Benchmark for Nd2Re3Si5 (P4/mnc)

Volume. Calculations give 17.27 Å³/atom with r²SCAN. Measurements give 17.10 Å³/atom (diffraction).